{"formula": "Ru2ScLaO6", "sg": "R3", "xc": "PBEsol+DMFT", "calculated bandgap energy [eV]": 0.00}
{"formula": "La3SeO3", "sg": "R-3", "case": "neutral selenium monovacancy, 28-atom supercell, referenced to the pure elements", "xc": "PBEsol", "formation enthalpy [eV]": 4.56}
{"formula": "ZrSHBr", "sg": "R3m", "case": "ultrathin sheet, 2-layer stack", "xc": "rVV10", "remark": "doubtful", "EA [eV]": 6.16}
{"formula": "In5P3AsSb", "sg": "Cm", "case": "neutral phosphorus monovacancy (site 3 of 3), 30-site supercell", "xc": "r²SCAN", "avg. 1NN radial relaxation around the defect (+ outward, − inward) [angstrom]": -0.172, "maximum host-atom displacement Δr_max [angstrom]": 0.582}
{"formula": "alpha-Zr2N2S", "case": "(11-20)-oriented surface, d_slab = 3.6 Å", "xc": "PBEsol", "EA [eV]": 3.92}
{"formula": "ferroelectric LiNbO3", "sg": "R3c", "case": "Te substituting for Nb, 12.5% Te", "xc": "HSE06", "remark": "doubtful: the run may have ended in a false, metastable or unconverged electronic or spin state", "calculated maximum gap around the Fermi energy [eV]": 2.934, "calculated E_LUMO − E_HOMO [eV]": 0.000, "total spin moment per cell [μB]": 0.000, "maximum spin magnetic moment on a single atom [μB]": 0.000, "measured": "undoped LiNbO3 (R3c): optical gap = 3.91 eV (UV absorption edge at an absorption coefficient of 20 cm-1)"}
{"formula": "B-type Sc2O3", "sg": "C2/m", "case": "Ru substituting for Sc (site 2 of 3), 1 in 12", "xc": "PBEsol", "substitution energy [eV]": 8.43}
{"formula": "gallium trichloride (GaCl3)", "case": "ultrathin sheet", "xc": "G0W0+BSE", "Eb^exc of the direct-exciton ground state [eV]": 2.383, "photon energy of the first optically allowed exciton resonance [eV]": 5.413}
{"formula": "HgCd4S3Se2", "sg": "R3m", "xc": "HSE12s", "calculated bandgap energy [eV]": 1.34}
{"formula": "Ni3Co2Fe3", "sg": "P3m1", "xc": "PET-OMat-S (machine-learned potential)", "enthalpy of formation [eV atom⁻¹]": 0.02}
{"formula": "Mg2Ge3O8", "sg": "P63mc", "case": "zinc substitutional on magnesium (4-fold site), on 1 of 4 sublattice sites", "xc": "r²SCAN", "cell parameter a [angstrom]": 5.750, "c-axis length [angstrom]": 9.304, "⟨dNN⟩ (dopant site, 4-fold coordination) [angstrom]": 1.952, "relative change in volume per atom [%]": -0.120}
{"formula": "Al2Ga2Mg", "sg": "I4/mmm", "case": "(100)-oriented surface, d_slab = 4.1 Å", "xc": "PBEsol+D3(BJ)", "workfunction [eV]": 4.16}
{"formula": "NpOs2Si2", "sg": "I4/mmm", "case": "(100) surface, 4.1 Å film", "xc": "LDA", "workfunction [eV]": 4.63}
{"formula": "zinc-blende GaP", "sg": "F-43m", "case": "As substituting for Ga, 1 in 16", "xc": "HSE06", "calculated maximum gap around the Fermi energy [eV]": 0.938, "calculated E_LUMO − E_HOMO [eV]": 0.938, "measured": "undoped GaP (zincblende, F-43m): band gap = 2.25 eV (indirect)"}
{"formula": "La5GaTe8", "sg": "I-4", "case": "Ca substituting for La (site 2 of 2), 1 in 10", "xc": "HSE06", "remark": "doubtful: it includes the strain energy of another functional's geometry", "substitution energy [eV]": 1.61}
{"formula": "Ti5Se4", "sg": "I4/m", "case": "hafnium substitutional on titanium (7-fold site), on 1 of 15 sublattice sites", "xc": "r²SCAN", "cell parameter a [angstrom]": 9.723, "c-axis length [angstrom]": 3.509, "⟨dNN⟩ (dopant site, 7-fold coordination) [angstrom]": 2.732, "relative change in volume per atom [%]": 1.245}